hybrid DFT (HSE06) run on ordered W₀.₅Mo₀.₅S₂ (No. 160) finished: calculated energy gap = 1.32 eV; vs experiment: W0.5Mo0.5S2 (R3m): optical gap = 1.87 eV (nanostructure, 1 layer, 295 K, reflectance contrast)